DFT results

[r2SCAN] CrMoN2 (P63/mmc), +3.6% biaxial strain in the (0001) plane: DOS within ~0.2 eV of EF = 0.698 states/eV per atom, energy difference ΔE with respect to the unstrained lattice = 43.66 meV/atom, mean in-plane stress (negative in compression) = 20.73 GPa
[PBEsol] rhombohedral AuAlSe2 (R3m): DOS within ~0.2 eV of EF = 0.160 states/eV per atom, mean Fermi velocity ⟨vF⟩ = 3.562 10⁵ m/s
[PBEsol] rhombohedral GeSi5N8 (R-3m), at a pressure of 3 GPa: a-axis lattice constant = 5.523 Å, c-axis lattice parameter = 13.60 Å, mass per unit volume = 4.509 g/cm³, average nearest-neighbor distance ⟨dNN⟩ = 1.815 Å, shortest Ge–neighbor distance in the first coordination shell = 1.951 Å, distance from germanium to the furthest atom in its first coordination sphere = 1.951 Å
[PBEsol] LaRu3Si2 (P6/mmm), +2% biaxial strain in the (10-10) plane: volume = 16.7 Å³/atom [observed: unstrained LaRu3Si2 (P63/m): volume = 16.55 Å³/atom (diffraction)]
[vdW-DF-C09] monoclinic Mg10GaBi (C2) (remark: doubtful: the k-mesh, or the interpolation on it, may be too coarse): DOS within ~0.4 eV of EF = 0.416 states/eV per atom
[optB88-vdW] cubic GeSn7 (P-43m), +1.6% strain applied along the [110] axis: volume = 35.2 Å³/atom
[PBE] VNb2TaO8 (P2/m), -1% uniaxial strain along [100] (remark: doubtful): magnetic moment = 0.23 μ_B/atom
[PBE+D3(BJ)] orthorhombic W3MoS6Se2 (Imm2), (010) biaxial strain, ε∥ = +2%, ε⊥ = 0: hole effective mass (harmonic mean over directions) = 0.673 m₀, energy difference ΔE with respect to the unstrained lattice = 11.78 meV/atom, mean in-plane stress (negative in compression) = 5.196 GPa
[PET-MAD-S 1.6 (machine-learned potential)] CuCdGaO3 (P3m1): volume = 11.0 Å³/atom
[PBEsol] GaAlN2 (P-4m2): Hill-averaged shear modulus GH = 112.2 GPa, polycrystalline Young's modulus (Hill) = 282.4 GPa, C11 = 382.2 GPa, C12 = 51.71 GPa, C13 = 153.7 GPa
[PBEsol] TlInS2-II (R-3m), shear strain of +2.25% between the [0001] and [11-20] directions: calculated band-gap energy = 0.33 eV [observed: unstrained TlInS2 (layered, C2/c): band gap = 2.28 eV (fundamental absorption edge)]
[WC] orthorhombic FeCoNi2 (Pmm2), +0.8% biaxial strain parallel to (010): magnetic moment = 1.40 μ_B/atom
[rev-vdW-DF2] monoclinic Ge4SSe2Te (Pm), shear strain of +3.38% between the [100] and [010] directions (remark: doubtful): electron effective mass m* = 0.22 m₀
[rev-vdW-DF2] h-BN, -2% biaxial strain parallel to (0001): volume = 8.5 Å³/atom [observed: unstrained BN (P63/mmc): volume = 9.04 Å³/atom (diffraction)]
[PET-OMat-S (machine-learned potential)] trigonal Zr8Al4CN3 (P-3m1): volume = 16.8 Å³/atom
[PBEsol] CsCl-type YAu: volume = 22.4 Å³/atom [observed: volume = 22.54 Å³/atom (diffraction)]